DFT results

| Compound | Symmetry | System | Theory | Remark | Result | expt. |
|---|---|---|---|---|---|---|
| MnP-type palladium monogermanide | #62 | - | r²SCAN | - | average DOS within approximately ±0.4 eV of the Fermi level 0.262 states/eV per atom | - |
| cubic B3 Li1 Mg4 N6 | #229 | - | LDA | - | hole effective mass mh* harmonically averaged over directions 1.143 m₀ | - |
| orthorhombic ordered W₀.₅Mo₀.₅Si₂ | #67 | neutral N interstitial, periodic cell with 36 atoms | optB88-vdW | - | average DOS within approximately ±0.4 eV of the Fermi level 0.154 states/eV per atom | - |
| trigonal C1 N1 Nb1 Ta1 | #156 | neutral O interstitial, relative to the pure elements, supercell of 36 atoms | GGA-PBEsol | - | defect formation energy 0.18 eV | - |
| rock-salt LiCl | Fm-3m | (110) surface, 9.0 Å film | PBE+D3(BJ) | - | EA 1.63 eV | - |
| hexagonal ordered W₀.₅Mo₀.₅Sb | #187 | - | PET-OMat-S (machine-learned potential) | - | bulk modulus 145 GPa | - |
| t-hafnium oxide (100) surface | - | 5.3 Å thick film | LDA | doubtful: it includes the strain energy of another functional's geometry | surface energy per unit area 2.15 J m⁻² | - |
| monoclinic ordered Ge₀.₀₆₂₅Si₀.₉₃₇₅ | #8 | neutral Si vacancy (site 12 of 15), periodic cell with 48 atoms | GGA-PBEsol | doubtful: the moment doesn't fit the electron count, so bands are partly filled on this k-mesh | total magnetic moment per cell 0.750 Bohr magnetons; maximum atom-resolved spin moment 0.114 Bohr magnetons | - |
| orthorhombic ordered Ge₀.₅Si₀.₅O₂ | #47 | substitutional B impurity at the Ge site (site 2 of 2), 1 out of 6 | GGA-PBEsol | doubtful | total magnetic moment per cell 0.210 Bohr magnetons; maximum atom-resolved spin moment 0.032 Bohr magnetons | - |
| fcc cobalt (001) surface | - | 8.7 Å thick film | revPBE | - | average DOS within approximately ±0.2 eV of the Fermi level 1.095 states/eV per atom; spin polarization around the Fermi energy -74.44 %; maximum atom-resolved spin moment 1.895 Bohr magnetons | - |
| cubic Bi2 K1 | #227 | - | PET-OMat-S (machine-learned potential) | - | V/N 36.8 Å3/atom | - |
| monoclinic ordered SnS₁.₅Se₀.₅ | #6 | - | PBE+D3(BJ) | - | unit-cell edge length a 6.421 Å; cell parameter along the b axis 3.712 Å; lattice parameter c 11.80 Å; mass density 4.873 g/cm3; avg. NN distance rNN 2.607 Å; lattice angle β of the conventional cell 90.36 degrees | - |
| S5 Se1 W3 | - | two-dimensional crystal | optB88-vdW | doubtful | ionization potential 5.79 eV | - |
| In2Ga2AsN3 | Fmm2 | - | PET-OMAD-S (machine-learned potential) | - | E_form -0.10 eV per atom | - |
| orthorhombic Al2 In1 P3 (100) surface | #36 | 17.9 Å thick film | r²SCAN | - | computed min. direct gap 2.395 eV | - |
| trigonal Co2 Fe1 (0001) surface | #164 | 18.5 Å thick film | GGA-PBEsol | - | WF 5.10 eV | - |
| tetragonal Rh2 Ti1 W1 | #123 | - | PET-OMAD-S (machine-learned potential) | - | V/N 14.4 Å3/atom | - |
| rhombohedral lead fluoride | #166 | substitutional S impurity at the F site, doped at 1 in 16, biaxially strained by -3% in the (111) plane | r2SCAN+rVV10 | - | total magnetic moment per cell 1 Bohr magnetons; maximum atom-resolved spin moment 0.352 Bohr magnetons | - |
| rhombohedral Al2 C1 S1 (112̄0) surface | #166 | 9.6 Å thick film | GGA-PBE | - | avg. NN distance rNN 2.125 Å; geometric slab thickness excluding atomic radii 8.428 Å; smallest interatomic separation 1.973 Å | - |
| spinel silicon nitride | - | - | GGA-PBEsol | - | computed VBM–CBM gap 3.21 eV | band gap 4.8 eV (cubic spinel, powder, soft X-ray absorption and emission spectroscopy) |
| Pt2Si | I4/mmm | (101) surface, 16.4 Å film | rev-vdW-DF2 | - | surface energy per unit area 1.65 J m⁻² | - |
| O1-cobalt dioxide | - | - | LDA (VWN) | - | mean Fermi velocity ⟨vF⟩ 1.525 10⁵ m/s | - |
| BaSnF4 | - | neutral Ba vacancy in a sheet, 24-atom cell, from the pure elements | GGA-PBEsol | doubtful | defect formation energy 9.35 eV | - |
| hcp hafnium (101̄0) surface | #194 | 21.9 Å thick film | rev-vdW-DF2 | doubtful: it includes the strain energy of another functional's geometry | surface energy per unit area 2.11 J m⁻² | - |